First-principles data

CuNiCo2O4 (P2/m, monoclinic) / SevenNet-l3i5 (machine-learned potential) / bulk modulus B0: 94 GPa
Al6NP4As (P3m1, trigonal), under 2 GPa / M06-SX / calculated Eg: 1.21 eV
Mn3Ni5 (Cmmm, orthorhombic), +2% [010] uniaxial strain, lateral dimensions fixed / DFT-r2SCAN / density of states within about 0.2 eV of the Fermi energy: 0.447 states/eV per atom / near-EF spin polarization: -31.49 % / maximum spin magnetic moment on a single atom: 3.668 Bohr magnetons
Mo3Co4Sn2 (P-3m1, trigonal) / r²SCAN+rVV10 / calculated Eg: 0.00 eV
BaCuBiS3 (P21/m), -0.75% uniaxial strain along [010] / GW (G₀W₀@r²SCAN) / calculated minimum vertical band gap: 1.558 eV
ScBiO3 (Pm-3m, cubic) / N12 / mean atomic volume: 12.9 Å³/atom; vs expt.: ScBiO3 (C2): volume 13.73 Å³/atom (diffraction)
Au2InSb (P4/mmm, tetragonal) / SevenNet-l3i5 (machine-learned potential) / Voigt–Reuss–Hill shear modulus: 10.16 GPa / isotropic Young's modulus in the Voigt–Reuss–Hill (VRH) scheme: 29.14 GPa / second-order elastic constant C11: 88.07 GPa / second-order elastic constant C12: 78.17 GPa / second-order elastic constant C13: 57.47 GPa / second-order elastic constant C33: 101.3 GPa
SbBSe (R-3m, rhombohedral), ε_biax = +3% in the (0001) plane / r²SCAN+rVV10 / strain component in the direction normal to (0001): -1.294 %
orthorhombic CHN / rVV10 (remark: doubtful: two programs disagree under rVV10) / mean atomic volume: 12.6 Å³/atom
Pb4CdS2Se3 (R-3m, rhombohedral) / PET-OMat-S (machine-learned potential) / bulk modulus B0: 49 GPa
Zr2Sn2S7Se (Cm) / EV93 / calculated minimum vertical band gap: 0.653 eV
NaZrPO5 (C2/c, monoclinic) / DFT-HSE06 / mean atomic volume: 12.9 Å³/atom
Rb2VBr5 (I4mm, tetragonal), uniaxially strained by -2.4% along [001] / WC (remark: doubtful: the average over energy may be far from the value at the Fermi level itself, and can even change the other way) / density of states within about 0.2 eV of the Fermi energy: 0.802 states/eV per atom
NaCu7O4 (C2/m, monoclinic) / DFT-r2SCAN / electron band mass: 1.33 m₀
SrPtH4 (Immm, orthorhombic) / PET-OMat-S (machine-learned potential) / Voigt–Reuss–Hill shear modulus: 13.94 GPa / isotropic Young's modulus in the Voigt–Reuss–Hill (VRH) scheme: 37.23 GPa / Poisson's ratio from the Hill-averaged bulk and shear moduli: 0.336 / vL (polycrystal): 2.983 km s⁻¹ / shear sound speed (polycrystalline): 1.484 km s⁻¹ / Debye temperature from elastic constants: 213.4 K
Y4Ir3Au (P4/mmm, tetragonal), under 6 GPa / DFT-r2SCAN / relative volume change: -4.322 %